Computed values

LDA predicts that FeB$_{2}$ (iron diboride) (Pmmn, no. 59) (cell parameters taken from RuB$_{2}$) has a near-Fermi-level density of states (DOS, window half-width ≈ 0.2 eV) of 0.344 states/eV per atom.
r2SCAN predicts that Pb4S3Se (R3m) has a formation energy of -0.56 eV/atom.
r2SCAN gives Li$_{5}$NBr$_{2}$ (Immm, no. 71) (12 GPa) a lowest zone-center optical phonon frequency (negative if imaginary) of 106.1 cm⁻¹, an average ε$_{∞}$ of 3.845 and an orientationally averaged refractive index in the long-wavelength limit of 1.961.
SCAN+rVV10 predicts that AlB2N3 (Cm) (-2% uniaxial strain along [100]) has a mean atomic volume of 8.4 Å³/atom.
In experiments on HgTe (F-43m), the volume is 33.85 Å³/atom (diffraction). HSE06 predicts that cinnabar-type mercury telluride has a mean atomic volume of 33.3 Å³/atom.
r2SCAN gives Ba2TiSnO6 (Fm-3m) a mean atomic volume of 13.4 Å³/atom.
LAK gives ZnAlPSe (R3m) a computed direct band gap of 3.189 eV.
r2SCAN gives B4NP2Sb (P3m1) a lowest zone-center optical phonon frequency (negative if imaginary) of -87.54 cm⁻¹.
HLE17 predicts that BaSbO$_{3}$ (C2/m, no. 12) (remark: doubtful) has an electron band mass of 0.29 m0.
PBEsol predicts that Cd$_{2}$Mn$_{5}$Te$_{7}$ (R3m, no. 160) (remark: not the ground state) has a total magnetic moment per atom of 1.77 μB/atom.
r2SCAN+D3(BJ) gives GeSiC (Imm2, no. 44) a formation energy of 0.38 eV/atom.
rVV10 gives Ir2SnGeSe8 (P-1) a mean atomic volume of 23.6 Å³/atom.
SOGGA gives NaAgPbCdCl6 (R3) (remark: doubtful: it includes the strain energy of another functional's geometry) a formation energy of -1.08 eV/atom.
r2SCAN gives Sc$_{2}$C (discandium carbide) (P6$_{3}$/mmc, no. 194) a mean atomic volume of 18.0 Å³/atom.
r2SCAN+D3(BJ)+SOC gives Zr$_{3}$Ti$_{3}$Ge$_{2}$Si (P$\bar{6}$2m, no. 189) a mean atomic volume of 17.7 Å³/atom.
HISS+SOC predicts that LiAu$_{2}$Sn (Fm$\bar{3}$m, no. 225) (remark: doubtful) has a Fermi velocity averaged over the Fermi surface of 14.12 10⁵ m/s.
LDA+U gives Rb$_{3}$CuI$_{2}$ (Immm, no. 71) (ε$_{biax}$ = +1.5% in the (001) plane) a lowest zone-center optical phonon frequency (negative if imaginary) of 32.95 cm⁻¹.
r2SCAN+rVV10 gives FeScF$_{6}$ (R$\bar{3}$, no. 148) (cell parameters taken from FeAuF$_{6}$) a total magnetic moment per atom of 0.62 μB/atom.
r2SCAN+D3(BJ) gives KH$_{2}$I (Pmmn, no. 59) (remark: doubtful) a mean atomic volume of 27.9 Å³/atom.
HSE06 predicts that Au$_{3}$O$_{2}$ (R$\bar{3}$m, no. 166) has a mean atomic volume of 16.9 Å³/atom.
PET-OMat-S (machine-learned potential) predicts that CuAgHgGeS$_{3}$Te (P1, no. 1) has a mean atomic volume of 24.1 Å³/atom.
As measured, RbCO3 (P21/c) has a volume of 15.37 Å³/atom (diffraction). LDA predicts that RbCO$_{3}$ (R$\bar{3}$c, no. 167) has a mean atomic volume of 18.3 Å³/atom.
HSE06 gives CaCu$_{2}$O$_{3}$ (Cmmm, no. 65) a near-Fermi-level density of states (DOS, window half-width ≈ 0.2 eV) of 0.236 states/eV per atom, an isotropic shear modulus μ (Hill approximation) of 49.29 GPa, a VRH Young's modulus of 129.4 GPa, a Poisson's ratio ν$_{H}$ in the Hill approximation of 0.313, a polycrystalline longitudinal elastic wave velocity v$_{l}$ of 6.038 km/s and a polycrystalline transverse sound velocity of 3.151 km/s.
HSE06 predicts that CaNiPb (P4/nmm, no. 129) has a computed bandgap of 0.00 eV.